Simulation summary

compound & symmetry & system & method & remark & result & lab value \\
\hline
YCuF6 & R-3m & - & BLYP & doubtful & lowest optical phonon at the zone centre (negative if imaginary) -65.89 cm⁻¹ & - \\
La3CdO4 & Pm-3m & - & r2SCAN & - & formation energy -2.58 eV per atom & - \\
trigonal Ag$_{2}$Ni intermetallic & P$\bar{3}$m1 & - & EAM (force field) & - & volume 15.5 Å³ per atom & - \\
NaTlRuF6 & F-43m & - & r2SCAN & - & density 5.232 g/cm³; mean distance to the nearest neighbour 2.149 Å; lattice constant a 8.251 Å; mean distance from the Na site to its 12 nearest neighbours 2.920 Å & - \\
tetragonal Cl4 Rb2 S1 & I4/mmm & - & HSE06 & - & volume 33.8 Å³ per atom & - \\
monoclinic iron(II) diphosphate (Fe$_{2}$P$_{2}$O$_{7}$) & C2/m & under uniaxial strain of -0.5% in the [010] direction & LDA & - & volume 10.4 Å³ per atom & unstrained Fe2P2O7 (P21/c): volume 11.11 Å³/atom (298 K, diffraction) \\
orthorhombic Hf1 N1 O2 Sc1 & I2$_{1}$2$_{1}$2$_{1}$ & - & RPA@r2SCAN & - & formation energy -2.91 eV per atom & - \\
orthorhombic As1 Ga1 In1 N1 & Pmm2 & - & vdW-DF-cx & doubtful: it includes the strain energy of another functional's geometry & formation energy -0.10 eV per atom & - \\
trigonal LaGa$_{2}$Si$_{2}$ (lanthanum gallium silicide) & P$\bar{3}$m1 & - & PBEsol & - & density of states within about 0.2 eV of the Fermi level 0.415 states/eV per atom & - \\
tetragonal Pt$_{6}$NiBi intermetallic & P4/mmm & - & r2SCAN & doubtful & volume 16.0 Å³ per atom & - \\
bcc wolfram & - & - & PET-OMat-S (machine-learned potential) & - & volume 16.2 Å³ per atom & volume 15.85 Å³/atom (diffraction) \\
cubic tungsten monophosphide (WP) & Fm$\bar{3}$m & - & PBEsol & - & density of states within about 0.2 eV of the Fermi level 1.013 states/eV per atom; mean Fermi velocity 5.673 10⁵ m/s; energy relative to the Pnma structure 803.8 meV/atom & - \\
hexagonal CrPt$_{3}$ intermetallic & P6$_{3}$/mmc & in the unit cell of CrCo$_{3}$ & PBEsol & - & calculated band gap 0.00 eV & - \\
tetragonal Y$_{2}$MnZn$_{4}$Ga$_{3}$ intermetallic & P$\bar{4}$m2 & - & PBEsol+SOC & - & density of states within about 0.2 eV of the Fermi level 0.458 states/eV per atom; largest spin moment on one atom 3.537 μB; largest orbital moment on one atom, in size 0.012 μB & - \\
Mo2O2ICl7 & P1 & - & HLE17 & - & calculated smallest direct gap 0.571 eV & - \\
Pb4Hg3S6Se & R3m & on the lattice of Cd4Hg3S6Se & r2SCAN & - & mean distance to the nearest neighbour 2.596 Å; mean distance from the Pb site to its 4 nearest neighbours 2.754 Å & - \\
monoclinic C$_{11}$H$_{7}$N & P2$_{1}$ & under biaxial strain of +1.5% in the (001) plane & HSE06+D3(BJ) & - & calculated smallest direct gap 3.495 eV; hole mass (harmonic mean over directions) 2.627 m_e & - \\
cubic HfZrNiCo intermetallic & F$\bar{4}$3m & - & r2SCAN & doubtful: a missing or small moment may come from starting with too little spin, or none & formation energy -0.28 eV per atom & - \\
Nb3Ni4 & I4/mmm & on the lattice of Nb3Pt4 & PBEsol & - & calculated band gap 0.00 eV & - \\
BaRh3Sn2 & P6/mmm & -3% biaxial strain in the (11-20) plane, other dimensions held & r2SCAN & - & density of states within about 0.2 eV of the Fermi level 0.279 states/eV per atom; energy relative to the unstrained cell 39.08 meV/atom; mean in-plane stress, positive in tension -10.70 GPa & - \\
triclinic C$_{5}$H$_{10}$N$_{10}$O$_{2}$ & P$\bar{1}$ & at p = 1 GPa & HSE06+D3 & - & lattice constant a 7.027 Å; lattice constant b 7.720 Å; lattice constant c 10.05 Å; density 1.544 g/cm³; mean distance to the nearest neighbour 1.129 Å; shortest distance from H to its first shell of neighbours 1.028 Å & C5H10N10O2 (P-1): a = 7.296, b = 7.97, c = 10.126 Å (single crystal, 100 K, single-crystal X-ray diffraction, on the paper's own axes) \\
trigonal ordered Al$_{0.5}$Ga$_{0.5}$N & P3m1 & - & GW (G0W0@PBE) & - & calculated band gap 4.31 eV & - \\
orthorhombic VCr$_{2}$B$_{4}$ (vanadium chromium boride) & Immm & - & PBEsol & - & volume 7.9 Å³ per atom & - \\
tetragonal Pt$_{3}$Ni intermetallic & P4/mmm & under uniaxial strain of +1.6% in the [001] direction & PBEsol & - & mean transverse strain -0.556 % & - \\
tetragonal V$_{3}$MoC$_{4}$ (vanadium molybdenum carbide) & P4/mmm & - & HSE06 & - & bulk modulus 353 GPa & - \\
Cu4SiGeTe6 & Cm & -2.4% biaxial strain in the (100) plane & HSE06 & - & calculated band gap 0.00 eV & - \\
monoclinic Ca$_{2}$BiNbO$_{6}$ (calcium bismuth niobium oxide) & C2/m & under uniaxial strain of -3% in the [010] direction & mBEEF & - & hole mass (harmonic mean over directions) 0.517 m_e & - \\
tetragonal In$_{8}$Al intermetallic & I4/mmm & - & r2SCAN & - & formation energy 0.07 eV per atom & - \\
tetragonal Ag2 Ca1 Ge1 S4 & I$\bar{4}$2m & -1.5% strain along [001], no Poisson relaxation & HSE06 & - & mean distance to the nearest neighbour 2.393 Å; shortest distance from S to its first shell of neighbours 2.208 Å; longest distance from S to its first shell of neighbours 2.208 Å & - \\
cubic RbKZnTe (rubidium potassium zinc telluride) & F$\bar{4}$3m & - & HSE06 & - & volume 38.2 Å³ per atom & - \\
cubic NpAl$_{3}$ intermetallic & Pm$\bar{3}$m & under uniaxial strain of +3% in the [110] direction & PBEsol & not the ground state & magnetic moment 0.97 μB per atom & - \\
Chevrel-phase Mo$_{3}$Te$_{4}$ & - & +2% strain along [0001], no Poisson relaxation & r2SCAN+D3(BJ)-ATM & - & energy relative to the unstrained cell 1.640 meV/atom; uniaxial stress, positive in tension 0.976 GPa & - \\